crystal, symmetry, case, method, result, expt.
NaBi, P4/mmm, -, optB88-vdW, elastic constant C33 45.89 GPa; elastic constant C44 11.02 GPa; νH 0.282; aggregate compressional wave velocity VP 2.728 km/s; S-wave velocity of the polycrystalline material 1.502 km/s; Debye temperature derived from elastic moduli 162.1 K, "Debye temperature 140 K (tetragonal, calorimetric, low-temperature heat capacity)"
anti-Ruddlesden–Popper Ca4As2O, -, -, r²SCAN+rVV10, elastic constant C33 123.2 GPa; elastic constant C44 42.08 GPa; νH 0.206; aggregate compressional wave velocity VP 6.053 km/s; S-wave velocity of the polycrystalline material 3.685 km/s; Debye temperature derived from elastic moduli 430.1 K, -
sodium rhenate(VII), "I41/a, tetragonal", cell parameters taken from AgReO4, GGA-PBE, elastic constant C33 44.91 GPa; elastic constant C44 8.82 GPa; νH 0.347; aggregate compressional wave velocity VP 2.524 km/s; S-wave velocity of the polycrystalline material 1.222 km/s; Debye temperature derived from elastic moduli 165.6 K, -
AlInB2N4, "R3m, rhombohedral", -, GGA-PBEsol, elastic constant C33 616.1 GPa; elastic constant C44 73.22 GPa; νH 0.394, -
YSc2N3, "I4/mmm, tetragonal", cell parameters taken from Sc2InN3, GGA-PBEsol, elastic constant C33 459.1 GPa; elastic constant C44 149.7 GPa; νH 0.217; aggregate compressional wave velocity VP 9.343 km/s; S-wave velocity of the polycrystalline material 5.614 km/s; Debye temperature derived from elastic moduli 814.6 K, -
CuPt-ordered GaP0.5As0.5, -, -, DFT-LDA, elastic constant C33 168.2 GPa; elastic constant C44 45.10 GPa; νH 0.241; calculated Vickers hardness (empirical relation) 7.685 GPa; aggregate compressional wave velocity VP 5.535 km/s; S-wave velocity of the polycrystalline material 3.234 km/s, -
Be3CdS2Te2, R3m, on the lattice of Be3ZnS2Te2, GGA-PBE, elastic constant C33 158.0 GPa; elastic constant C44 27.05 GPa, -
ordered GaTe0.5Se0.5, "R3m, rhombohedral", -, rVV10, elastic constant C33 36.02 GPa; elastic constant C44 10.16 GPa; νH 0.258, -
Al2GaLuO6, "R3, rhombohedral", -, GGA-PBE, elastic constant C33 287.0 GPa; elastic constant C44 80.37 GPa; νH 0.292; aggregate compressional wave velocity VP 6.832 km/s; S-wave velocity of the polycrystalline material 3.701 km/s; Debye temperature derived from elastic moduli 566.8 K, -
2H-gallium monophosphide, -, -, AM05, elastic constant C33 186.3 GPa; elastic constant C44 43.45 GPa; νH 0.236; calculated Vickers hardness (empirical relation) 8.028 GPa; aggregate compressional wave velocity VP 6.083 km/s; S-wave velocity of the polycrystalline material 3.576 km/s, "GaP (F-43m): Poisson's ratio 0.244 (isotropic average of measured elastic constants), longitudinal speed of sound 6.32 km/s (298 K), transverse speed of sound 3.75 km/s; GaP (zincblende, F-43m): Knoop hardness 945 kgf/mm²"
CrWO6, "P4/mmm, tetragonal", -, GGA-PBEsol, elastic constant C33 588.2 GPa; elastic constant C44 67.04 GPa; νH 0.283; aggregate compressional wave velocity VP 8.553 km/s; S-wave velocity of the polycrystalline material 4.703 km/s; Debye temperature derived from elastic moduli 668.4 K, -
ordered Sc0.5Al0.5N, "R-3m, rhombohedral", -, GGA-PBEsol, elastic constant C33 525.9 GPa; elastic constant C44 156.9 GPa, -
LiSrN, P42/mmc, -, GGA-PBEsol, elastic constant C33 115.3 GPa; elastic constant C44 26.56 GPa; νH 0.280; aggregate compressional wave velocity VP 5.443 km/s; S-wave velocity of the polycrystalline material 3.010 km/s; Debye temperature derived from elastic moduli 382.3 K, -
wurtzite BP, P63mc, -, DFT-LDA, elastic constant C33 480.0 GPa; elastic constant C44 140.7 GPa, -
Nb3Sr2BaO9, "P-3m1, trigonal", -, AM05, elastic constant C33 283.8 GPa; elastic constant C44 116.8 GPa; νH 0.281; aggregate compressional wave velocity VP 7.151 km/s; S-wave velocity of the polycrystalline material 3.945 km/s; Debye temperature derived from elastic moduli 553.6 K, -
ordered In0.5Al0.5Sb, "P3m1, trigonal", -, GGA-PBE, elastic constant C33 88.65 GPa; elastic constant C44 19.18 GPa; νH 0.263; calculated Vickers hardness (empirical relation) 3.531 GPa; aggregate compressional wave velocity VP 3.901 km/s; S-wave velocity of the polycrystalline material 2.214 km/s, -
ordered Cd0.8Hg0.2Te, "I-4, tetragonal", -, GGA-PBEsol, elastic constant C33 52.81 GPa; elastic constant C44 19.89 GPa, -
barium aluminum tantalate, "P4/mmm, tetragonal", -, GGA-PBE, elastic constant C33 209.3 GPa; elastic constant C44 118.3 GPa, -
strontium orthoplumbate, "I4/mmm, tetragonal", at 4 gigapascals, GGA-PBE, elastic constant C33 223.5 GPa; elastic constant C44 48.48 GPa; νH 0.295; aggregate compressional wave velocity VP 5.284 km/s; S-wave velocity of the polycrystalline material 2.849 km/s; Debye temperature derived from elastic moduli 374.4 K, -
ZnCdMg2O4, "R-3m, rhombohedral", -, RPBE, elastic constant C33 247.1 GPa; elastic constant C44 51.51 GPa; νH 0.287; aggregate compressional wave velocity VP 6.192 km/s; S-wave velocity of the polycrystalline material 3.382 km/s; Debye temperature derived from elastic moduli 502.6 K, -
ZnCaO2, "R-3m, rhombohedral", -, GGA-PBEsol, elastic constant C33 244.0 GPa; elastic constant C44 58.03 GPa; νH 0.339; aggregate compressional wave velocity VP 6.552 km/s; S-wave velocity of the polycrystalline material 3.234 km/s; Debye temperature derived from elastic moduli 479.6 K, -
NbCuO3, "R-3c, rhombohedral", -, GGA-PBEsol, elastic constant C33 277.7 GPa; elastic constant C44 55.69 GPa; highest Γ-point phonon frequency of the simulation cell 781.8 cm^-1; νH 0.411; aggregate compressional wave velocity VP 6.787 km/s; S-wave velocity of the polycrystalline material 2.634 km/s, -
PbSi4C5, "R3m, rhombohedral", -, GGA-PBE, elastic constant C33 447.8 GPa; elastic constant C44 106.2 GPa, -
cadmium diiodide, "R-3m, rhombohedral", -, rev-vdW-DF2, elastic constant C33 20.41 GPa; elastic constant C44 5.39 GPa; νH 0.280, "CdI2 (CdI2 type, P-3m1): Poisson's ratio 0.305 (298 K, Hill average of single-crystal elastic constants, Brillouin scattering)"